Q: What does HSE06 give for orthorhombic Co$_{2}$N (space group Pbcn)?
A: The volume is 8.7 Å3/atom.
In the lab, Co2N (Pnnm) shows a volume of 9.52 Å³/atom (diffraction).

Task: estimate the rVV10 result for tetragonal YRh$_{2}$GaGe (space group P4/nmm) (remark: doubtful: it includes the strain energy of another functional's geometry).
Answer: formation enthalpy -0.79 eV per atom

Task: estimate the optB88-vdW result for C18H16S2 (space group P21/c) (at 3 GPa).
Answer: electron effective mass m* 2.35 mₑ

Task: estimate the r2SCAN result for tetragonal HfTiSn$_{4}$Al$_{6}$ (space group I$\bar{4}$2m).
Answer: volume 19.8 Å3/atom

Q: What does r2SCAN give for ordered Rb0.5K2.5P (space group P3m1)?
A: The volume is 35.9 Å3/atom.

Q: What does OFR2 give for GeSn11 (space group P31m) (+4.5% shear strain between [0001] and [1-100])?
A: The calculated bandgap is 0.00 eV.

Q: What does LDA give for C16Co2F24Se8 (space group P-1) (on the lattice of C16Co2F24S8)?
A: The magnetic moment per atom is 0.00 μB per atom.

Q: What does LAK give for Ti3Mn8Al (space group P3m1) (remark: doubtful: it includes the strain energy of another functional's geometry)?
A: The formation enthalpy is 0.40 eV per atom.

Q: What does r2SCANh give for monoclinic Ca$_{2}$MnSbO$_{6}$ (space group C2/m) (+2.4% shear strain between [001] and [010]) (remark: not the ground state)?
A: The magnetic moment per atom is 0.40 μB per atom.

Q: What does r2SCAN give for orthorhombic MgFePd$_{6}$ (space group Cmmm)?
A: The density ρ is 10.07 g/cm^3, the avg. NN distance r$_{NN}$ is 2.731 Å, the unit-cell edge length a is 5.553 Å, the b is 15.39 Å and the unit-cell parameter c is 5.548 Å.

Q: What does r2SCAN+D3(BJ) give for orthorhombic H$_{4}$CuO$_{2}$Cl$_{2}$ (space group Pmna) (at 2.5 GPa) (remark: doubtful)?
A: The hole conductivity effective mass (directional harmonic mean) is 3.472 mₑ.

Task: estimate the r2SCAN result for Ni7Si (space group P-6m2).
Answer: calculated bandgap 0.00 eV

Q: What does MACE-MPA-0 (machine-learned potential) give for orthorhombic AlNb$_{2}$Mo (space group Immm)?
A: The Hill shear modulus is 62.31 GPa, the Young's modulus (Voigt–Reuss–Hill average) is 166.3 GPa, the Poisson's ratio (Hill) is 0.335, the isotropic aggregate V$_{P}$ is 5.740 km s⁻¹, the polycrystalline transverse sound velocity is 2.860 km s⁻¹ and the θ$_{D}$ from the mean sound velocity is 372.9 K.

Task: estimate the r2SCAN result for monoclinic Fe$_{5}$Ni$_{6}$Ga (space group C2/m).
Answer: electronic density of states near the Fermi level (within about 0.4 eV) 0.589 states/eV per atom, spin polarization near E$_{F}$ -49.90 % and maximum local spin moment 3.050 Bohr magnetons

Task: estimate the r2SCAN result for orthorhombic Mn$_{5}$B$_{6}$ (space group Cmmm) (spins ferromagnetic).
Answer: formation enthalpy -0.43 eV per atom

Q: What does r2SCAN+D3(BJ) give for trigonal HfZr$_{3}$STe$_{7}$ (space group P3m1) (-0.8% biaxial strain in the (0001) plane)?
A: The out-of-plane strain normal to (0001) is 0.408 %.

Q: What does SevenNet-0 (machine-learned potential) give for ScTiNb2Si2 (space group Ima2) (remark: doubtful: it relaxed to a cell whose proportions differ from the given one's by over 8%)?
A: The Hill shear modulus is 31.64 GPa, the Young's modulus (Voigt–Reuss–Hill average) is 88.22 GPa, the Poisson's ratio (Hill) is 0.394, the isotropic aggregate V$_{P}$ is 5.855 km s⁻¹, the polycrystalline transverse sound velocity is 2.448 km s⁻¹ and the θ$_{D}$ from the mean sound velocity is 317.2 K.

Task: estimate the HSE06 result for VSe (space group P63/mmc) (+2% biaxial strain in the (0001) plane) (remark: not the ground state).
Answer: magnetic moment per atom 1.50 μB per atom

Task: estimate the LDA result for tetragonal Cu$_{2}$RhAl$_{3}$ (space group P4/mmm).
Answer: electronic density of states near the Fermi level (within about 0.2 eV) 0.350 states/eV per atom

Task: estimate the PBEsol result for trigonal In$_{2}$AgAu$_{3}$Sn$_{3}$ (space group P3m1) (remark: without LO-TO splitting).
Answer: highest phonon wavenumber at q = 0 (without LO–TO splitting) 151 1/cm

Q: What does r2SCAN give for tetragonal Rh$_{8}$CuNi (space group P4/mmm) (at 4 GPa)?
A: The reflectance R at λ = 589 nm is 80.94 %, the n at 589 nm is 2.119, the absorption index k at 589 nm is 5.895, the n at 193 nm is 0.743 and the absorption index k at 193 nm is 2.092.

Q: What does r2SCAN give for tetragonal ZrTaV$_{4}$ (space group I$\bar{4}$m2)?
A: The volume is 15.7 Å3/atom.

Q: What does MACE-MPA-0 (machine-learned potential) give for monoclinic Pt$_{2}$Pd$_{2}$Ni$_{5}$ (space group C2/m)?
A: The formation enthalpy is -0.03 eV per atom.

Task: estimate the r2SCAN+SOC result for trigonal RbKPb$_{2}$P$_{2}$ (space group P3m1) (on the lattice of RbKPb2As2).
Answer: electron effective mass m* 0.55 mₑ

Q: What does BEEF-vdW give for hexagonal PtCu$_{6}$In (space group P$\bar{6}$m2) (at 5 GPa)?
A: The electronic density of states near the Fermi level (within about 0.2 eV) is 0.339 states/eV per atom.

Q: What does PBEsol give for tetragonal Ti$_{2}$Fe$_{2}$Co$_{2}$AlGa (space group P$\bar{4}$m2)?
A: The formation enthalpy is -0.58 eV per atom.

Task: estimate the LDA result for orthorhombic Li$_{2}$BaPH (space group Cmcm) (remark: doubtful: it includes the strain energy of another functional's geometry).
Answer: formation enthalpy -0.83 eV per atom

Q: What does r2SCAN+D3(BJ) give for triclinic ZrICl (space group P$\bar{1}$)?
A: The calculated bandgap is 0.54 eV.

Q: What does PBEsol give for orthorhombic Zr$_{2}$Te (space group Cmcm) (+3% biaxial strain in the (010) plane)?
A: The volume is 22.3 Å3/atom.

Task: estimate the rev-vdW-DF2 result for LaHAt2 (space group R3m).
Answer: bulk modulus 23 GPa

Task: estimate the r2SCAN result for tetragonal Cu$_{2}$IrAl$_{3}$ (space group P4/mmm).
Answer: volume 13.1 Å3/atom

Q: What does r2SCAN give for orthorhombic Co$_{2}$Pt$_{2}$NiAl$_{5}$ (space group Amm2) (+2.4% uniaxial strain along [010], other dimensions held) (remark: doubtful)?
A: The maximum local spin moment is 1.058 Bohr magnetons.